Simulation summary

HfNbTiN3 [I4mm] by PET-OMat-S (machine-learned potential) → modulus of rigidity (Hill average) 119.3 GPa, polycrystalline Young's modulus (Hill) 310.5 GPa, elastic tensor component C11 461.1 GPa, elastic tensor component C12 229.6 GPa, elastic tensor component C13 127.9 GPa, elastic tensor component C33 456.7 GPa
tetragonal Nb4CN2 [I4/mmm, no. 139] by PBEsol → incompressibility 286 GPa
hcp Zn [P63/mmc] by rSCAN → mean atomic volume 14 Å3/atom; vs measured: volume 15.21 Å³/atom (diffraction)
laurite (RuS2) by PBEsol → a 5.579 angstrom, ρ 6.317 g/cm³, mean distance to the closest neighbouring atom 2.242 angstrom; vs measured: a = 5.59 Å (laurite, natural crystal, X-ray diffraction), density 6.43 g/cm³ (laurite)
trigonal TaHfC [P3m1, no. 156] by PET-MAD-S 1.6 (machine-learned potential) → mean atomic volume 15 Å3/atom
ScAgO2 [P63/mmc] by HSE06 → computed electronic band gap 3.6 eV; vs measured: ScAgO2 (R-3m): optical gap 3.8 eV (powder, diffuse reflectance)
wurtzite ZnTe [P63mc, no. 186], at 3 GPa by PBEsol → minimum optical phonon frequency ω_min at the Γ point (imaginary modes negative) 32.71 cm^-1, κl,avg (300 K) 15.82 W/mK, in-plane (⊥ c) lattice thermal conductivity at 300 K 15.56 W/mK, average κL at 300 K (isotopically pure) 16.59 W/mK; vs measured: ZnTe (F-43m) at ambient pressure: thermal conductivity 18 W/(m K) (300 K); ZnTe (cubic, F-43m) at ambient pressure: thermal conductivity 18 W/(m K) (300 K)
orthorhombic PtRb2Te2 [Immm, no. 71] by PET-OMat-S+D3(BJ) (machine-learned potential) → κl,avg (300 K) 1.784 W/mK, average κL at 300 K (isotopically pure) 1.792 W/mK
tetragonal InScYN3 [I4mm, no. 107] by PBEsol (remark: doubtful) → static εr 80
trigonal HgCdSSe [P3m1, no. 156] by PBEsol → elastic tensor component C44 12.74 GPa, ν (Hill average) 0.376, polycrystalline P-wave velocity 3.393 km s⁻¹, isotropic aggregate VS 1.512 km s⁻¹, elastic Debye temperature θD 169.5 K
GaSb by PBEsol (remark: without LO-TO splitting) → top zone-centre optical mode 220 cm^-1; vs measured: highest zone-centre phonon 226 cm⁻¹ (by Raman scattering, on a bulk sample)
hexagonal Li3Sb by PET-OMAD-S (machine-learned potential) → elastic tensor component C44 14.16 GPa, Γ-point frequency of the computational cell's topmost phonon branch 423.7 cm^-1, ν (Hill average) 0.182, polycrystalline P-wave velocity 4.395 km s⁻¹, isotropic aggregate VS 2.740 km s⁻¹, elastic Debye temperature θD 335.5 K
beta-MoB2 [R-3m], +1.5% biaxial strain in the (0001) plane, other dimensions held by PBEsol → e-ph resistivity at 300 K (I ∥ ab) 13.96 μΩ cm, c-axis electron-phonon resistivity at 300 K 6.849 μΩ cm, λ 0.386, electron mean free path at 300 K 9.294 nm; vs measured: unstrained MoB2 (hexagonal, P6/mmm): resistivity 45 μΩ cm; unstrained MoB2 (phase not stated): resistivity 45 μΩ cm (293 K)
trigonal Mg2BaAs2 [P-3m1, no. 164], in the unit cell of BaMg2Sb2 by HSE06@PBE → computed electronic band gap 1.4 eV
trigonal NbTaN [P3m1, no. 156] by RPBE → computed electronic band gap 0.0 eV
trigonal ZnMgSe2 [P3m1, no. 156] by HSE03 → computed electronic band gap 2.6 eV
cubic Rb [Im-3m, no. 229], -1.6% equibiaxial strain in (001) by PBE+SOC → mean density of states in a window of roughly ±0.2 eV centred on EF 0.764 states/eV per atom, average vF 8.041 10⁵ m/s, direction-averaged Drude plasma frequency 4.327 eV, basal-plane Drude plasma energy ħω_p 4.331 eV, bare c-axis plasma frequency ωp,c 4.317 eV, direction-averaged ρλ 22.16 10⁻¹⁶ Ω m²; vs measured: unstrained Rb (Im-3m): plasma energy 3.65 eV (from optical plasma edge, core polarisation neglected)
delafossite InAgO2, (0001)-plane biaxial strain: +1%, cell clamped out of plane by PBEsol → mean distance to the closest neighbouring atom 2.102 angstrom, shortest In–neighbor distance in the first coordination shell 2.186 angstrom, maximum first-shell bond length around indium 2.186 angstrom
hexagonal close-packed Re by PBE (remark: without LO-TO splitting) → top zone-centre optical mode 112 cm^-1
NaCl-type CaS by PBE → directionally averaged hole effective mass (harmonic mean) 0.497 mₑ
SnSi5 [I-4m2], +3% biaxial strain in the (001) plane, other dimensions held by PBEsol (remark: doubtful: the gap is so narrow that the bands may be inverted) → directionally averaged hole effective mass (harmonic mean) 0.169 mₑ
W3Nb2 [I4/mmm] by PBEsol → mean atomic volume 16 Å3/atom
trigonal Zn2STe [P3m1, no. 156], at 1 GPa by LDA → CBM effective mass 0.14 mₑ
orthorhombic NbTa3C4 [Cmmm, no. 65] by PBE → heat of formation -0.6 eV per atom
ZnO by PBE0@PBE → computed minimum direct band gap 3.312 eV; vs measured: band gap 3.2 eV (300 K)
trigonal SnSi3 [P3m1, no. 156], +1% equibiaxial strain in (0001) by PBEsol → incompressibility 68 GPa
cubic CaSiF6 [Fm-3m, no. 225] by PBEsol → static εr 4
hexagonal MoWC2 [P-6m2, no. 187] by PBE → mean density of states in a window of roughly ±0.2 eV centred on EF 0.182 states/eV per atom, average vF 5.252 10⁵ m/s
tetragonal Ni2Si [I4/mmm, no. 139] by PBEsol → mean density of states in a window of roughly ±0.2 eV centred on EF 0.413 states/eV per atom, average vF 6.417 10⁵ m/s, direction-averaged Drude plasma frequency 6.661 eV, basal-plane Drude plasma energy ħω_p 5.668 eV, bare c-axis plasma frequency ωp,c 8.298 eV, direction-averaged ρλ 8.781 10⁻¹⁶ Ω m²; vs measured: Ni2Si (Pnma): plasma energy 2.4 eV (optical)
trigonal AlB2N2P [P3m1, no. 156], -0.75% equibiaxial strain in (0001) by PBE → energy difference ΔE with respect to the unstrained lattice 1.376 meV atom⁻¹, mean in-plane stress σ∥ (positive = tensile) -3.166 GPa
tetragonal CdZnLi2As2 [P-4m2, no. 115] by PET-OMAD-S (machine-learned potential) → mean atomic volume 19 Å3/atom
cubic LiK7S4 [P-43m, no. 215] by vdW-DF2 → mean atomic volume 33 Å3/atom